{"formula": "cubic Al20LaV2", "sg": "Fd-3m", "measured": "Debye temperature 510 K (calorimetric, approximate value, specific heat)", "xc": "PBE+D3", "longitudinal acoustic velocity (v_L) [km/s]": 7.34, "v_T [km/s]": 4.40, "θ_Debye [K]": 572}
{"formula": "monoclinic O4WZn", "xc": "RPBE", "remark": "it relaxed far from the starting structure", "longitudinal acoustic velocity (v_L) [km/s]": 2.92, "v_T [km/s]": 1.71, "θ_Debye [K]": 134}
{"formula": "3C-SiC", "sg": "F-43m", "measured": "longitudinal speed of sound 11.2 km/s (cubic), Debye temperature 1200 K (3C, quoted as acoustic-phonon Debye temperature, approximate); SiC (phase not stated): transverse speed of sound 7.6 km/s (macroscopically isotropic)", "xc": "r2SCAN+rVV10", "longitudinal acoustic velocity (v_L) [km/s]": 12.4, "v_T [km/s]": 7.93, "θ_Debye [K]": 1181}
{"formula": "chalcopyrite As2SnZn", "sg": "I-42d", "measured": "transverse speed of sound 2.49 km/s, Debye temperature 266.4 K (calorimetric, extrapolated to 0 K, heat capacity)", "xc": "vdW-DF-cx", "longitudinal acoustic velocity (v_L) [km/s]": 4.29, "v_T [km/s]": 2.39, "θ_Debye [K]": 268}
{"formula": "cubic B6Y", "sg": "Pm-3m", "measured": "Debye temperature 570 K (diffraction, x-ray)", "xc": "SCAN", "longitudinal acoustic velocity (v_L) [km/s]": 8.88, "v_T [km/s]": 4.79, "θ_Debye [K]": 678}
{"formula": "cubic K", "sg": "Im-3m", "measured": "longitudinal speed of sound 2.597 km/s, transverse speed of sound 1230 m/s, or 1.23 km/s (bcc), Debye temperature 100 K (bcc, 298 K)", "xc": "PBE+D3", "longitudinal acoustic velocity (v_L) [km/s]": 2.56, "v_T [km/s]": 1.27, "θ_Debye [K]": 97.0}
{"formula": "rocksalt ClNa", "measured": "longitudinal speed of sound 4.51 km/s (halite), transverse speed of sound 2630 m/s, or 2.63 km/s (halite), Debye temperature 321 K (from elastic constants)", "xc": "optB86b-vdW", "longitudinal acoustic velocity (v_L) [km/s]": 4.71, "v_T [km/s]": 2.75, "θ_Debye [K]": 320}
{"formula": "hexagonal Al5Co2", "sg": "P63/mmc", "measured": "Debye temperature 601 K (single crystal, calorimetric, relaxation calorimetry)", "xc": "rev-vdW-DF2", "longitudinal acoustic velocity (v_L) [km/s]": 7.44, "v_T [km/s]": 4.41, "θ_Debye [K]": 607}
{"formula": "cubic OV", "measured": "Debye temperature 614 K", "xc": "r2SCAN+D4", "longitudinal acoustic velocity (v_L) [km/s]": 7.51, "v_T [km/s]": 4.18, "θ_Debye [K]": 620}
{"formula": "hcp Zn", "sg": "P63/mmc", "measured": "longitudinal speed of sound 4.21 km/s (polycrystal, 295 K), transverse speed of sound 2421 m/s, or 2.421 km/s (293 K, rolled), Debye temperature 310 K (hexagonal)", "xc": "r2SCAN+rVV10", "longitudinal acoustic velocity (v_L) [km/s]": 4.42, "v_T [km/s]": 2.48, "θ_Debye [K]": 333}
{"formula": "gamma-Si3N4", "sg": "Fd-3m", "measured": "longitudinal speed of sound 12.55 km/s (cubic spinel (gamma), ceramic, Brillouin scattering), transverse speed of sound 7.84 km/s (cubic spinel (gamma), ceramic, Brillouin scattering); Si3N4 (phase not stated): Debye temperature 1248 K", "xc": "AM05", "longitudinal acoustic velocity (v_L) [km/s]": 12.7, "v_T [km/s]": 7.96, "θ_Debye [K]": 1278}
{"formula": "fcc Ir", "sg": "Fm-3m", "measured": "longitudinal speed of sound 5380 m/s (fcc, 293 K), transverse speed of sound 3.145 km/s (298 K, quasi-isotropic), Debye temperature 430 K (moderate-temperature value)", "xc": "GGA-PBE", "longitudinal acoustic velocity (v_L) [km/s]": 5.41, "v_T [km/s]": 3.17, "θ_Debye [K]": 428}